Q: What does PBE0@PBE give for LiAsF₆ (space group R-3) (+1.6% (0001) biaxial strain)?
A: The calculated band gap is 9.0 eV.

Q: What does optB88-vdW give for GaAl₂InO₆ (space group R3) (shear strain of +0.75% between the [1-100] and [0001] directions)?
A: The calculated band gap is 3.2 eV.

In the lab, unstrained SiO2 (phase not stated) shows a band gap of 9.0 eV (300 K).
Q: What does HSE06@PBE give for alpha-cristobalite SiO₂ (+2% [001] uniaxial strain)?
A: The calculated band gap is 7.4 eV.

Task: estimate the PBE+D3(BJ) result for TiMoS₄ (space group P-6m2) (P = 0.5 GPa).
Answer: calculated band gap 0.0 eV

In the lab, ZnS (P63mc) shows a band gap of 3.91 eV (2H, 2 K, gap at Gamma).
Q: What does AM05 give for wurtzite ZnS (initial structure: wurtzite)?
A: The calculated band gap is 2.3 eV.

Task: estimate the DFT (PBEsol) result for CoNi₃Si₈ (space group C2/m) ((100) biaxial strain, ε∥ = +2%, ε⊥ = 0).
Answer: calculated band gap 0.0 eV

Task: estimate the AM05 result for Cs₆OBr₄ (space group R-3c).
Answer: calculated band gap 2.1 eV

Task: estimate the DFT (PBE) result for CuCo7 (space group Cmm2).
Answer: calculated band gap 0.0 eV

Task: estimate the DFT (PBE) result for Zr₃Mo₃Bi₂ (space group R32) (-1% (0001) biaxial strain).
Answer: calculated band gap 0.0 eV

In experiments on NaNbO3 (Pbcm), the optical gap is 3.5 eV (at an unstated temperature, by electron energy-loss spectroscopy, on a polycrystal).
Task: estimate the HSE06@PBE result for NaNbO3 (space group Amm2) (-2% uniaxial strain along [010]).
Answer: calculated band gap 3.9 eV

Q: What does DFT-LDA give for AlTaO4 (space group C2/m) (+4.5% uniaxial strain along [010])?
A: The calculated band gap is 3.8 eV.

Experiment gives unstrained YBi2O4Cl (P4/mmm) a band gap of 2.5 eV (powder, diffuse reflectance).
Task: estimate the GW (G0W0@PBE) result for YBi₂O₄Cl (space group P4/mmm) (+2.25% [001] uniaxial strain).
Answer: calculated band gap 2.4 eV